DFT results

1. ZrTi2Cr2N5 in R3m: DFT-PBEsol computed band gap 0.0 eV
2. strontium nickel zirconium oxide (SrNi2ZrO6) in P4/mmm, no. 123, at 12 GPa: PW91+U computed band gap 0.0 eV
3. AuAgHg2 in Pmm2, -1.5% biaxial strain in the (001) plane: vdW-DF-cx computed band gap 0.0 eV
4. hafnium tin sulfide (HfSnS4) in P3m1, no. 156, +1% biaxial strain in the (0001) plane: DFT (LDA) computed band gap 0.8 eV
5. Ga3AlP2As2 in Pm, no. 6, +1.6% biaxial strain in the (001) plane, other dimensions held: GLLB-SC computed band gap 1.7 eV
6. InBAs2 in P-4m2, no. 115: DFT (LDA) computed band gap 0.0 eV
7. HfTiO4 in I-4m2: DFT-PBEsol computed band gap 2.3 eV; vs measured: HfTiO4 (orthorhombic, Pbcn): optical gap 3.42 eV (film, annealed, indirect allowed transition, XPS Hf:Ti 0.38:0.62, optical absorption)
8. Cd4SSeTe2 in Pm: DFT (LDA) computed band gap 0.0 eV
9. lithium tantalum niobium oxide (Li2TaNbO6) in R-3, no. 148, -3% biaxial strain in the (0001) plane: optB88-vdW computed band gap 2.8 eV
10. ordered Sn0.125Si0.875C in Cm, no. 8, +0.5% biaxial strain in the (001) plane: GFN1-xTB (tight binding) computed band gap 1.9 eV
11. ZnSnPAs in P3m1, no. 156: rSCAN computed band gap 0.2 eV
12. ordered Sc0.5Ga0.5N in P3m1, no. 156, +2% biaxial strain in the (11-20) plane: BLYP computed band gap 1.8 eV
13. magnesium chromite in I41/amd, no. 141, +3% biaxial strain in the (001) plane: hybrid DFT (HSE06) computed band gap 4.4 eV; vs measured: MgCr2O4 (Fd-3m): optical gap 1.95 eV (nanostructure, diffuse reflectance)
14. SnGe3Si2N8 in Imm2, no. 44: HSE06@PBE computed band gap 3.4 eV
15. wurtzite aluminum antimonide: GW (G0W0 from PBE) computed band gap 1.7 eV; vs measured: AlSb (phase not stated): band gap 1.6 eV (indirect, conduction minimum near X)
16. In2SbBi in P4mm, no. 99, +0.75% uniaxial strain along [100]: PBE+D3(BJ) computed band gap 0.0 eV
17. zinc-blende Si0.5Ge0.5: HSEsol computed band gap 1.1 eV; vs measured: Si0.5Ge0.5 (alloy, amorphous): optical gap 1.43 eV (film, hydrogenated a-Si,Ge:H, about 50 at.% Ge, magnetron sputtered, Tauc plot)
18. Bi2SbAsSe3Te3, isolated sheet, +2% biaxial strain in its plane: DFT-PBE computed band gap 0.6 eV
19. tungsten molybdenum vanadium sulfide (WMo2VS8) in Pmm2, no. 25: rVV10 computed band gap 0.0 eV
20. NbWV2Si4 in Pmm2: DFT-PBE computed band gap 0.0 eV
21. sodium niobate in R3c, no. 161, +0.75% uniaxial strain along [0001]: optB86b-vdW computed band gap 2.9 eV; vs measured: unstrained NaNbO3 (Pbcm): band gap 3.78 eV (295 K, spectroscopic ellipsometry)
22. indium gallium aluminum arsenide (InGa2Al3As6) in Cm, no. 8, -1% biaxial strain in the (001) plane: HSE06@PBE computed band gap 1.4 eV
23. Sn2Ge2SSe3 in Pm: GW (G0W0 from PBEsol) computed band gap 0.8 eV
24. wurtzite magnesium telluride in P63mc, no. 186, at 3 GPa: GW (G0W0 from PBE) computed band gap 3.9 eV; vs measured: MgTe (β, wurtzite, P63mc) at ambient pressure: band gap 3.49 eV (direct)